{"formula": "silicon disulfide", "sg": "C2/m, No. 12", "xc": "r²SCAN", "remark": "doubtful: it relaxed to a cell whose proportions differ from the given one's by over 8%", "V/N [Å³ per atom]": 19.1, "experiment": "SiS2 (I-42d): volume = 21.34 Å³/atom (diffraction)"}
{"formula": "Mo2PtSe6", "sg": "C2/m, No. 12", "xc": "r²SCAN+rVV10", "V/N [Å³ per atom]": 22.0}
{"formula": "ScPd2Sb", "sg": "Fm-3m, No. 225", "xc": "HSE", "V/N [Å³ per atom]": 17.6}
{"formula": "Ru2RhNi2Ga5", "sg": "R-3m, No. 166", "case": "+1% strain applied along the [0001] axis", "xc": "PET-OMat-S (machine-learned potential)", "V/N [Å³ per atom]": 13.4}